Simulation summary

RuNi3Si8 [Cmmm] was studied in DFT (PBE), where its theoretical density equals 5.016 g/cm3, its average nearest-neighbor distance ⟨dNN⟩ equals 2.367 Å, its unit-cell parameter a equals 7.814 Å, its cell length b equals 10.96 Å, its lattice parameter c equals 3.880 Å and its mean bond length between the Ru site and its 8 nearest neighbours equals 2.412 Å. Within DFT (PBEsol), MgRuO3 [R-3] is found to have a theoretical density of 5.617 g/cm3, an average nearest-neighbor distance ⟨dNN⟩ of 1.986 Å, a unit-cell parameter a of 4.948 Å, a lattice parameter c of 14.51 Å and a mean bond length between the Ru site and its 6 nearest neighbours of 1.997 Å. Within DFT (PBE), Ti2ZrWSi4 [Pm] is found to have a theoretical density of 6.534 g/cm3, an average nearest-neighbor distance ⟨dNN⟩ of 2.506 Å, a unit-cell parameter a of 5.046 Å, a cell length b of 3.719 Å, a lattice parameter c of 6.544 Å and a conventional-cell β of 91.39 deg. Within DFT (PBE), TaVN2 [Pmm2] is found to have a theoretical density of 10.95 g/cm3, an average nearest-neighbor distance ⟨dNN⟩ of 2.146 Å, a unit-cell parameter a of 2.789 Å, a cell length b of 2.870 Å, a lattice parameter c of 4.924 Å and a mean bond length between the Ta site and its 6 nearest neighbours of 2.179 Å. Within DFT (PBE), Pb2SrZr3O9 [P4/mmm] is found to have a theoretical density of 6.964 g/cm3, an average nearest-neighbor distance ⟨dNN⟩ of 2.259 Å, a unit-cell parameter a of 4.181 Å, a lattice parameter c of 12.55 Å and a mean bond length between the Pb site and its 12 nearest neighbours of 2.970 Å. Within DFT (PBEsol), NbWGeSi3 [Amm2] is found to have a theoretical density of 8.404 g/cm3, an average nearest-neighbor distance ⟨dNN⟩ of 2.650 Å, a unit-cell parameter a of 4.609 Å, a cell length b of 4.604 Å, a lattice parameter c of 8.074 Å and a mean bond length between the Nb site and its 10 nearest neighbours of 2.668 Å. RbNbNCl [P-6m2] was studied in DFT (PBEsol), where its theoretical density equals 5.486 g/cm3, its average nearest-neighbor distance ⟨dNN⟩ equals 2.476 Å, its unit-cell parameter a equals 3.159 Å, its lattice parameter c equals 15.96 Å and its mean bond length between the Rb site and its 3 nearest neighbours equals 2.735 Å. HfSiC2 [P6_3mc] was studied in DFT (PBEsol), where its theoretical density equals 7.399 g/cm3, its average nearest-neighbor distance ⟨dNN⟩ equals 1.964 Å, its unit-cell parameter a equals 3.280 Å, its lattice parameter c equals 11.11 Å and its mean bond length between the Hf site and its 4 nearest neighbours equals 2.120 Å. Within DFT (PBEsol), YMoPt2 [Amm2] is found to have a theoretical density of 13.57 g/cm3, an average nearest-neighbor distance ⟨dNN⟩ of 2.763 Å, a unit-cell parameter a of 4.523 Å, a cell length b of 2.959 Å, a lattice parameter c of 10.51 Å and a mean bond length between the Mo site and its 7 nearest neighbours of 2.798 Å. Within PBE+D3(BJ), ordered GaTe0.5Se0.5 [R3m] (remark: doubtful) is found to have a theoretical density of 5.268 g/cm3. Within DFT (PBEsol), CaSnTi2O6 [P4mm] is found to have a theoretical density of 4.729 g/cm3, an average nearest-neighbor distance ⟨dNN⟩ of 1.960 Å, a unit-cell parameter a of 3.798 Å, a lattice parameter c of 8.531 Å and a mean bond length between the Sn site and its 8 nearest neighbours of 2.585 Å. Within DFT (PBE), ZrN (zirconium mononitride) [P6_3/mmc] is found to have a theoretical density of 6.925 g/cm3, an average nearest-neighbor distance ⟨dNN⟩ of 2.332 Å, a unit-cell parameter a of 3.201 Å, a lattice parameter c of 5.686 Å and a mean bond length between the N site and its 6 nearest neighbours of 2.332 Å. As measured, ZrN (cubic, Fm-3m) has a density of 7.3 g/cm³ (293 K). Within DFT (PBEsol), Ag3LiS2 [Ibam] is found to have a theoretical density of 5.281 g/cm3, an average nearest-neighbor distance ⟨dNN⟩ of 2.352 Å, a unit-cell parameter a of 6.801 Å, a cell length b of 11.80 Å, a lattice parameter c of 6.184 Å and a mean bond length between the Li site and its 4 nearest neighbours of 2.421 Å. LiPO2 [R-3m] was studied in DFT (PBE), where its theoretical density equals 2.938 g/cm3, its average nearest-neighbor distance ⟨dNN⟩ equals 2.129 Å, its unit-cell parameter a equals 3.036 Å, its lattice parameter c equals 14.85 Å and its mean bond length between the P site and its 6 nearest neighbours equals 2.112 Å. pyrite-type palladium diantimonide was studied in DFT (PBE), where its theoretical density equals 8.226 g/cm3, its average nearest-neighbor distance ⟨dNN⟩ equals 2.717 Å, its unit-cell parameter a equals 6.562 Å and its mean bond length between the Pd site and its 6 nearest neighbours equals 2.717 Å. In the lab, PdSb2 (Pa-3) shows a density of 8.625 g/cm³ (pyrite, 298 K) and a = 6.44 Å (C2 (pyrite type)). Within DFT (PBEsol), Mg3As2 (magnesium arsenide) [Pn-3m] is found to have a theoretical density of 3.160 g/cm3, an average nearest-neighbor distance ⟨dNN⟩ of 2.669 Å, a unit-cell parameter a of 6.163 Å and a mean bond length between the As site and its 6 nearest neighbours of 2.669 Å. Measurements on it find a = 6.1 Å (diffraction). Measurements on Mg3As2 (phase not stated) find a density of 3.148 g/cm³ (298 K). Within DFT (r2SCAN), NaPb [Pm-3m] is found to have a theoretical density of 7.022 g/cm3, an average nearest-neighbor distance ⟨dNN⟩ of 3.282 Å, a unit-cell parameter a of 3.790 Å and a smallest separation between any lead atom and another atom of 3.282 Å. Within DFT (r2SCAN), CdCu4O5 [I-4m2] is found to have a theoretical density of 6.146 g/cm3, an average nearest-neighbor distance ⟨dNN⟩ of 1.967 Å, a unit-cell parameter a of 3.331 Å, a lattice parameter c of 21.74 Å and a mean bond length between the Cu site and its 4 nearest neighbours of 1.944 Å. Within DFT (r2SCAN), CdZnTe2 [R3m] is found to have a theoretical density of 5.647 g/cm3, an average nearest-neighbor distance ⟨dNN⟩ of 2.699 Å, a unit-cell parameter a of 4.471 Å, a lattice parameter c of 22.07 Å and a smallest separation between any cadmium atom and another atom of 2.798 Å. Pb4Nb2O9 [P-3m1] was studied in DFT (r2SCAN), where its theoretical density equals 8.048 g/cm3, its average nearest-neighbor distance ⟨dNN⟩ equals 2.118 Å, its unit-cell parameter a equals 5.829 Å, its lattice parameter c equals 8.124 Å and its average distance from the Pb site to the atoms in its nearest-neighbour shell equals 2.767 Å. CuAl [Pm-3m] was studied in DFT (PBEsol), where its theoretical density equals 5.793 g/cm3, its average nearest-neighbor distance ⟨dNN⟩ equals 2.564 Å, its unit-cell parameter a equals 2.960 Å and its mean bond length between the Cu site and its 8 nearest neighbours equals 2.564 Å. As measured, CuAl (η, C2/m) has a density of 5.31 g/cm³. CuPbSTe [R3m] was studied in rev-vdW-DF2, where its theoretical density equals 7.188 g/cm3, its average nearest-neighbor distance ⟨dNN⟩ equals 2.430 Å, its unit-cell parameter a equals 3.481 Å, its lattice parameter c equals 28.43 Å and its mean bond length between the Cu site and its 3 nearest neighbours equals 2.216 Å. Within DFT (PBE), TiCoAgAl [P4mm] is found to have a theoretical density of 6.850 g/cm3, an average nearest-neighbor distance ⟨dNN⟩ of 2.579 Å, a unit-cell parameter a of 2.874 Å, a lattice parameter c of 7.091 Å and a mean bond length between the Ag site and its 14 nearest neighbours of 2.982 Å. BaAs2 [P6/mmm] was studied in DFT (r2SCAN), where its theoretical density equals 5.547 g/cm3, its average nearest-neighbor distance ⟨dNN⟩ equals 2.957 Å, its unit-cell parameter a equals 4.617 Å, its lattice parameter c equals 4.656 Å and its mean bond length between the As site and its 3 nearest neighbours equals 2.666 Å.